magnetite (iron(II,III) oxide) ((001)-plane biaxial strain: +0.8%) was studied in SevenNet-0 (machine-learned potential), where its energy relative to the unstrained cell equals 0.539 meV/atom and its mean in-plane stress, positive in tension equals 0.959 GPa.
ordered Sn<sub>0.5</sub>Si<sub>0.5</sub>O<sub>2</sub> (#65) ((001)-plane biaxial strain: +1.6%) was studied in DFT-LDA (remark: without LO-TO splitting), where its top optical phonon equals 814 cm-1.
Within r2SCAN meta-GGA, RuNiCu (#42) (under an applied pressure of 15 GPa) is found to have a density of states within about 0.2 eV of the Fermi level of 1.212 states/eV per atom and a mean Fermi velocity of 3.026 10⁵ m/s.
Within MACE-MPA-0 (machine-learned potential), In<sub>5</sub>B<sub>2</sub>Sb<sub>7</sub> (#160) is found to have an energy of formation of 0.2 eV/atom.
osbornite (titanium nitride) ((001)-plane biaxial strain: +1.5%) was studied in revPBE, where its density of states within about 0.2 eV of the Fermi level equals 0.441 states/eV per atom and its mean Fermi velocity equals 6.815 10⁵ m/s.
B2 CaHg was studied in GGA-PBE, where its bulk modulus equals 36 GPa.
ordered Cd<sub>1.5</sub>Mg<sub>0.5</sub>SnO<sub>4</sub> (#6) ((100)-plane biaxial strain: -1%) was studied in SevenNet-l3i5 (machine-learned potential), where its energy relative to the unstrained cell equals 1.727 meV/atom and its mean in-plane stress, positive in tension equals -2.194 GPa.
LaCeBr<sub>6</sub> (#174) (+2% strain along [11-20], no Poisson relaxation) was studied in PBE+D3(BJ)+U, where its net moment equals 0.1 μB/atom.
Within GGA-PBEsol, Zr<sub>3</sub>Nb<sub>3</sub>C<sub>4</sub> (#156) (under an applied pressure of 5 GPa) is found to have a density of states within about 0.2 eV of the Fermi level of 0.499 states/eV per atom.
A 2D sheet of ordered CrICl<sub>0.5</sub>Br<sub>1.5</sub> (biaxially strained in plane by +1%) was studied in PBEsol+U, where its net moment equals 0.8 μB/atom.
LaPd<sub>2</sub>Ge<sub>2</sub> (#139) (+1% strain applied along the [100] axis) was studied in SevenNet-0 (machine-learned potential), where its volume equals 20 Å³/atom.
Within r²SCAN+rVV10, Ga<sub>3</sub>PAs<sub>2</sub> (#44) is found to have a volume of 22 Å³/atom.
Within RPBE, ordered In<sub>0.5</sub>Ga<sub>0.5</sub>Sb (#156) is found to have a volume of 34 Å³/atom.
PbSrTi2O6 (Fm-3m) (-2% uniaxial strain along [001]) was studied in GGA-PBEsol, where its volume equals 12 Å³/atom.
Within MACE-MPA-0 (machine-learned potential), Mn<sub>5</sub>Co<sub>4</sub>Ni (#123) is found to have a lowest optical phonon at the zone centre (negative if imaginary) of 91.58 cm⁻¹.
AlB<sub>4</sub>N<sub>3</sub>As<sub>2</sub> (#8) was studied in rev-vdW-DF2, where its volume equals 13 Å³/atom.
Within EAM (force field), Fe<sub>2</sub>Co<sub>5</sub> (#139) ((001)-plane biaxial strain: -0.5%) is found to have an energy relative to the unstrained cell of 0.198 meV/atom and a mean in-plane stress, positive in tension of -0.524 GPa.
Within SevenNet-l3i5 (machine-learned potential), HfCrN<sub>2</sub> (#164) is found to have an elastic constant C11 of 266.9 GPa, an elastic constant C12 of 69.41 GPa, an elastic constant C13 of 45.14 GPa, an elastic constant C33 of 340.0 GPa and an elastic constant C44 of -27.80 GPa.
ZrHfO4 (P4/mmm) (at 5 GPa) was studied in GGA-PBEsol, where its volume equals 11 Å³/atom.
Sn<sub>3</sub>S<sub>2</sub>Se<sub>4</sub> (#146) (under an applied pressure of 0.5 GPa) was studied in DFT-LDA, where its calculated smallest direct gap equals 0.709 eV.
Within GGA-PBE, In<sub>5</sub>N<sub>4</sub>As (#44) is found to have a bulk modulus of 98 GPa.
CoAgAl<sub>2</sub> (#123) (under an applied pressure of 6 GPa) was studied in GGA-PBEsol, where its volume equals 13 Å³/atom.
Within revPBE, hcp aluminum (#194) is found to have a volume of 16 Å³/atom. Experimentally, Al (Fm-3m) has a volume of 16.41 Å³/atom (diffraction).
Within GGA-PBEsol, chromium(III) sulfide (Cr<sub>2</sub>S<sub>3</sub>) (#148) is found to have a volume of 16 Å³/atom.
Within vdW-DF-C09, NiPtAgAl (#99) is found to have a density of states within about 0.2 eV of the Fermi level of 0.455 states/eV per atom and a mean Fermi velocity of 5.204 10⁵ m/s.
A 2D sheet of cobalt(II) iodide (CoI<sub>2</sub>) was studied in PW91, where its calculated band gap equals 0.0 eV.
Within GGA-PBE, ordered Cs<sub>0.5</sub>Na<sub>0.5</sub>Cd<sub>4</sub>P<sub>3</sub> (#47) is found to have a density of 4.978 g/cm³, a mean distance to the nearest neighbour of 2.804 Å, a lattice constant a of 4.448 Å, a lattice constant b of 8.898 Å, a lattice constant c of 10.46 Å and a mean distance from the P site to its first shell of neighbours of 2.735 Å.
Within PET-OMAD-S (machine-learned potential), tantalum pentoxide (Ta<sub>2</sub>O<sub>5</sub>) (#59) ((001)-plane biaxial strain: +1%) is found to have a volume of 14 Å³/atom. As measured, unstrained Ta2O5 (Pmmm) has a volume of 12.73 Å³/atom (diffraction).
Within MACE-MPA-0 (machine-learned potential), LiScS<sub>2</sub> (#187) (remark: without LO-TO splitting) is found to have a top optical phonon of 271 cm-1.
Zr<sub>3</sub>Si<sub>3</sub>P<sub>8</sub> (#174) was studied in PET-OMAD-S (machine-learned potential), where its lowest optical phonon at the zone centre (negative if imaginary) equals -144.9 cm⁻¹.
Within GGA-PBE, WTiCGe (#160) is found to have a density of states within about 0.2 eV of the Fermi level of 0.631 states/eV per atom and a mean Fermi velocity of 4.288 10⁵ m/s.
MgCuPI (#160) was studied in PBE+D3(BJ), where its volume equals 22 Å³/atom.